Calculated properties

## cubic TeN$_{2}$ (Fd$\bar{3}$m)
HSE06 results
volume per atom: 25.3 A^3/atom

## tetragonal PbMg$_{2}$SiAs$_{4}$ (I$\bar{4}$)
BEEF-vdW results
heat of formation: -0.23 eV/atom

## BaNb2O6 (C2/m), -2.4% uniaxial strain along [001]
HSE06 results
volume per atom: 15.4 A^3/atom
measured: unstrained BaNb2O6 (P21/c): volume 13.86 Å³/atom (diffraction)

## PtCu3 (Pm-3m), +3% uniaxial strain along [110]
PBEsol results
volume per atom: 12.4 A^3/atom

## orthorhombic Ca$_{2}$SbPtN$_{2}$ (Pmmm)
mBEEF results
heat of formation: -0.52 eV/atom

## tetragonal BeMgSi$_{2}$P$_{4}$ (I$\bar{4}$)
r2SCAN results
calculated band gap: 1.58 eV

## hexagonal GeCu$_{3}$ (P6$_{3}$/mmc)
HSE06 results
heat of formation: -0.03 eV/atom

## tetragonal HfTi$_{2}$Sb (P4/mmm), at the lattice parameters of Ti$_{2}$NbSb
PBEsol results
density of states within about 0.2 eV of the Fermi energy: 1.073 states/eV per atom
mean Fermi velocity ⟨v$_{F}$⟩: 2.430 10⁵ m/s
directionally averaged bare plasma frequency: 3.490 eV
basal-plane Drude plasma energy ħω_p: 3.454 eV
ħω_p,c: 3.563 eV
bulk resistivity × MFP, directional mean: 11.75 10⁻¹⁶ Ω m²

## rhombohedral ordered In$_{0.5}$Al$_{0.5}$N (R$\bar{3}$m)
GLLB-SC results
calculated lowest direct bandgap: 3.567 eV
measured: In0.5Al0.5N (alloy, wurtzite, P63mc): optical gap 2.56 eV (film, sputtered on sapphire, degenerate n-type 10^20-10^21 cm-3, Burstein-Moss shifted)

## tetragonal PtSi (P4/nmm)
HSE06 results
density of states within about 0.2 eV of the Fermi energy: 0.097 states/eV per atom

## orthorhombic Zn₆SeSTe₄ (I222), -2.4% biaxial strain in the (010) plane
r2SCAN results
volume per atom: 22.9 A^3/atom

## orthorhombic BiAu$_{2}$In (Pmmn)
BEEF-vdW results
density of states within about 0.2 eV of the Fermi energy: 0.411 states/eV per atom

## trigonal ScNaSe$_{2}$ (P$\bar{3}$m1)
PBEsol results
volume per atom: 22.7 A^3/atom

## orthorhombic AlYO$_{3}$ (Imma), -3% [100] uniaxial strain
r2SCAN+D3(BJ) results
elastic strain energy: 11.03 meV atom⁻¹
uniaxial stress (+ tensile, − compressive): -11.97 GPa

## NiAs-type MgSe
MACE-MPA-0+D3(BJ) (machine-learned potential) results
E − E$_{ZB}$: -62.98 meV atom⁻¹

## rhombohedral SnSe (R$\bar{3}$m)
BEEF-vdW results
remark: doubtful: it relaxed to a cell whose proportions differ from the given one's by over 8%
frequency of the lowest Γ-point optical mode (negative values denote imaginary frequencies): 41.93 cm⁻¹